Task: estimate the MACE-MPA-0 (machine-learned potential) result for beta-NaFeO2-type MgSiN₂.
Answer: formation energy -1.24 eV per atom

Task: estimate the DFT (LDA) result for BaIn₂O₄ (P6₃22).
Answer: formation energy -2.03 eV per atom

Q: What does DFT-HSE06 give for Ga₃P₃Te₄Se₂ (P-1)?
A: The formation energy is 0.10 eV per atom.

Q: What does r2SCAN+D3(BJ)-ATM give for Cs₄Cd₂SeS₃ (Cm)?
A: The formation energy is -1.25 eV per atom.

Task: estimate the DFT-r2SCAN result for rhombohedral LaFeO₃.
Answer: formation energy -2.72 eV per atom
Measurements on LaFeO3 (Pnma) find a formation enthalpy of -1374 kJ/mol (298 K).

Q: What does SCAN give for InAuNiSn (P3m1)?
A: The formation energy is -0.27 eV per atom.

Task: estimate the DFT-PBEsol result for Mg₂GeSiN₄ (I-4).
Answer: formation energy -0.98 eV per atom

Task: estimate the r2SCAN+D3(BJ) result for Zr₃TeSe₅ (P31m).
Answer: formation energy -1.49 eV per atom

Task: estimate the BLYP result for B1 RbCl.
Answer: formation energy -2.22 eV per atom
In experiments on it, the formation enthalpy is -105.1 kcal/mol (NaCl type, 298 K).

Q: What does DFT-PBEsol give for TaVCu₆Zn₄ (I4/mmm)?
A: The formation energy is -0.04 eV per atom.

Task: estimate the OFR2 result for LuTa₂Ru₃ (P4/mmm).
Answer: formation energy -0.44 eV per atom

Q: What does DFT-PBEsol give for ZrTiB4 (Immm)?
A: The formation energy is -1.06 eV per atom.

Task: estimate the MS0 result for Zn4SSe2Te (Pmm2).
Answer: formation energy -0.63 eV per atom

Task: estimate the PET-MAD-S 1.6 (machine-learned potential) result for ordered Rb₀.₅K₁.₅Po (P-4m2).
Answer: formation energy -1.11 eV per atom

Q: What does DFT-r2SCAN give for Ti₂MoAlC₂ (P6₃mc)?
A: The formation energy is -0.76 eV per atom.

Task: estimate the SevenNet-0 (machine-learned potential) result for Ni2AuAl (P4/mmm).
Answer: formation energy -0.36 eV per atom